Task: estimate the r2SCAN+D3(BJ) result for In$_2$Ga$_4$SeS$_5$ (Cm, No. 8).
Answer: volume 23.7 Å³ per atom

Task: estimate the PBEsol result for $\mathrm{O_{N}}$ (site 5 of 6) in Ga$_5$AlN$_6$ (P3m1, No. 156) (sublattice concentration 1/24).
Answer: lattice constant a 3.175 Å, lattice constant c 15.54 Å, mean distance from the doped site to its 4 nearest neighbours 2.003 Å and change in volume per atom 0.907 %

Q: What does PET-MAD-S 1.6 (machine-learned potential) give for SnSi3 (Fmm2)?
A: The formation energy is 0.22 eV per atom.

Task: estimate the PBE result for diamond-cubic germanium.
Answer: volume 24.1 Å³ per atom
In experiments on it, the volume is 22.64 Å³/atom (298 K, diffraction).